Calculated properties

When a (110) film of CuAl (about 10 Å thick, with Au for the outermost Al) is calculated with DFT-PBEsol, the electron work function is 4.7 eV. We ran DFT-PBEsol on SnGe$_{2}$Te$_{3}$ in Cm and found that its theoretical E$_{gap}$ is 0.3 eV. When B substituting for Cd in Mg4CdO5 in I4/m (1 in 4) is calculated with DFT-PBE, the cell length a is 7.044 angstrom, the unit-cell edge length c is 4.241 angstrom, the ⟨d⟩ from the doped site to its 6 NNs is 2.033 angstrom and the change in cell volume per atom is -0.038 %. We ran WC on a (010) film of FeB (about 7 Å thick, with Mn for the outermost Fe) and found that its electron work function is 4.5 eV. We ran DFT-PBEsol on MgSn$_{2}$Br$_{6}$ in P$\bar{3}$1m and found that its incompressibility is 33 GPa. When the (001) TiSe surface in Pnma (thickness t = 9.3 Å) is calculated with DFT-PBE (remark: doubtful: it includes the strain energy of another functional's geometry), the surface energy is 1.3 J/m2. In experiments on ZrVP (Pnma), a = 6.602, b = 3.538, c = 7.908 Å (diffraction, on the paper's own axes). When ZrVP in Pnma is calculated with DFT-r2SCAN, the cell length a is 6.608 angstrom, the lattice parameter b is 3.514 angstrom and the unit-cell edge length c is 7.897 angstrom. We ran SevenNet-0 (machine-learned potential) on Sb$_{3}$O$_{7}$F in Cmmm and found that its formation energy is -1.4 eV atom⁻¹. We ran DFT (LDA) on the (100) IrNiSi$_{2}$ surface in Pmn2$_{1}$ (thickness t = 7.0 Å) (remark: doubtful: it includes the strain energy of another functional's geometry) and found that its surface energy is 2.5 J/m2. When the (100) YNiSi$_{3}$ surface in Cmmm (thickness t = 3.9 Å) is calculated with PET-OMat-S (machine-learned potential), the surface energy is 1.4 J/m2. We ran DFT-PBEsol on La$_{3}$FeO$_{6}$ in R3 and found that its incompressibility is 111 GPa. When In2AlGaO6 in R3 is calculated with DFT-r2SCAN (remark: doubtful: it includes the strain energy of another functional's geometry), the mixing enthalpy with respect to R32 InAlO$_{3}$ and R32 InGaO$_{3}$ is -1.373 meV/atom. When the (010) surface of FeB-type YPt in Pnma (9.0 Å film) is calculated with DFT-PBE, the average DOS within approximately ±0.2 eV of the Fermi level is 0.598 states/eV per atom. We ran DFT-PBE on an atomically thin sheet of W$_{2}$Mo$_{2}$Te$_{3}$Se$_{5}$ and found that its average DOS within approximately ±0.4 eV of the Fermi level is 0.240 states/eV per atom. When Bi substituting for Ti in Mg2TiGeO6 in R3 (1 in 4) is calculated with revPBE (remark: doubtful: it includes the strain energy of another functional's geometry), the substitution energy is 7.9 eV. We ran DFT-r2SCAN on an Y-on-Zr substitution ($\mathrm{Y_{Zr}}$) in ordered Hf$_{0.5}$Zr$_{0.5}$O$_{2}$ in I4$_{1}$/a (1 out of 4) and found that its cell length a is 5.126 angstrom, its unit-cell edge length c is 10.43 angstrom, its ⟨d⟩ from the doped site to its 4 NNs is 2.273 angstrom and its change in cell volume per atom is 2.598 %. When a neutral Ti vacancy in Zr2TiN3 in I4/mmm (30-atom cell, from the pure elements) is calculated with DFT-PBE, the formation enthalpy is 2.0 eV. When the (110) surface of CdTe (F-43m) is measured, the ionisation energy is 5.78 eV ((110) face, photothreshold). We ran DFT-PBEsol on the (110) cubic CdTe surface (thickness t = 6.9 Å) and found that its VBM depth below vacuum is 5.3 eV. Measurements on SiO2 (P3221) find a formation enthalpy of -910.9 kJ/mol (low quartz (α-quartz), 298 K). When α-quartz SiO2 in P3221 is calculated with SevenNet-0+D3(BJ) (machine-learned potential), the formation energy is -2.9 eV atom⁻¹. In the lab, Nb3As (Ti3P type, P42/n) shows a band gap of 0 eV (a metal, no gap). We ran rev-vdW-DF2 on Nb$_{3}$As in Pm$\bar{3}$n and found that its theoretical E$_{gap}$ is 0.0 eV. As measured, Ti (P63/mmc) has a volume of 17.64 Å³/atom (diffraction). When alpha-Ti in P6$_{3}$/mmc is calculated with DFT-PBEsol, the mean atomic volume is 17 Å³ per atom. In experiments on Cu2ZnSnS4 (I-42m), a = 5.427, c = 10.848 Å (kesterite, powder, X-ray diffraction). We ran DFT-PBEsol on stannite-type Cu$_{2}$ZnSnS$_{4}$ and found that its cell length a is 5.378 angstrom and its unit-cell edge length c is 10.75 angstrom. When a C-on-N substitution ($\mathrm{C_{N}}$) (site 1 of 5) in HfZr$_{3}$TiN$_{5}$ in R3m (6.67% C doping) is calculated with DFT-r2SCAN, the cell length a is 3.198 angstrom, the unit-cell edge length c is 39.09 angstrom, the ⟨d⟩ from the doped site to its 6 NNs is 2.262 angstrom and the change in cell volume per atom is 0.538 %. When SnSb in I-4m2 is calculated with optB88-vdW, the average DOS within approximately ±0.2 eV of the Fermi level is 0.549 states/eV per atom.